Simulation summary

At the DFT-r2SCAN level, Cr3 F1 H1 O5 (#8) shows a cell volume per atom of 9.4 Å³ per atom.
According to DFT-r2SCAN, Re2NiIr (Cmcm) has a cell volume per atom of 13.4 Å³ per atom.
According to DFT (LDA), WNiB2 (Pnma) has a cell volume per atom of 8.8 Å³ per atom.
According to PBE0, cesium bismuth fluoride (CsBiF6) (#225) has a cell volume per atom of 31.3 Å³ per atom. Experimentally, CsBiF6 (R-3) has a volume of 18.78 Å³/atom (diffraction).
At the r²SCAN+rVV10 level, molybdenum bromide (MoBr3) (#193) shows a cell volume per atom of 28.7 Å³ per atom. Measurements on MoBr3 (Pmmn) find a volume of 28.70 Å³/atom (298 K, diffraction).
According to DFT-PBE, Cl2 Cr1 O2 (#4) has a cell volume per atom of 29.9 Å³ per atom.
At the r²SCAN+U level, perovskite CeScO3 shows a cell volume per atom of 13.2 Å³ per atom.
At the DFT-r2SCAN level, H1 N3 O1 Si3 (#9) shows a cell volume per atom of 12.3 Å³ per atom.
According to DFT-r2SCAN, As1 Mn2 Na1 Se1 (#156) has a cell volume per atom of 22.1 Å³ per atom.
According to PBE0, Bi1 F6 Sb1 (#1) has a cell volume per atom of 17.0 Å³ per atom.
According to DFT-r2SCAN, cesium bismuth niobium oxide (CsBiNb2O7) (#38) has a cell volume per atom of 16.0 Å³ per atom.
According to DFT-r2SCAN, Cs1 H4 Li1 N2 (#180) has a cell volume per atom of 12.0 Å³ per atom.
At the r²SCAN+rVV10 level, Br5 C1 Pr3 (#2) shows a cell volume per atom of 30.9 Å³ per atom.
At the r²SCAN+D4 level, B1 F1 O1 (#26) shows a cell volume per atom of 10.5 Å³ per atom.
According to r²SCAN+rVV10, sodium silver iron selenide (NaAgFe2Se4) (#8) has a cell volume per atom of 25.3 Å³ per atom.
According to DFT-r2SCAN, K4PbO3 (P-1) has a cell volume per atom of 22.8 Å³ per atom. In the lab, K4PbO3 (Pbca) shows a volume of 21.81 Å³/atom (diffraction).
According to DFT-r2SCAN, manganese iron selenide (Mn2Fe2Se5) (#81) has a cell volume per atom of 25.8 Å³ per atom.
According to r²SCAN+rVV10, Ac2NiPdO6 (P21/c) has a cell volume per atom of 12.6 Å³ per atom.
At the r²SCAN+rVV10 level, cesium sodium tungsten chloride (Cs2NaWCl6) (#225) shows a cell volume per atom of 27.5 Å³ per atom.
At the DFT-r2SCAN level, rubidium potassium rhodium fluoride (Rb2KRhF6) (#225) shows a cell volume per atom of 17.6 Å³ per atom. As measured, it has a volume of 17.48 Å³/atom (diffraction).
At the DFT-r2SCAN level, barium manganese niobium oxide (Ba2MnNbO6) (#139) shows a cell volume per atom of 13.4 Å³ per atom.
At the DFT-PBE level, gold tin fluoride (AuSnF8) (#12) shows a cell volume per atom of 16.3 Å³ per atom.
According to r²SCAN+U, lithium vanadium fluoride (Li7V2F11) (#12) has a cell volume per atom of 9.5 Å³ per atom.
According to r²SCAN+rVV10, LiAuCl2 (P42/mcm) has a cell volume per atom of 25.0 Å³ per atom.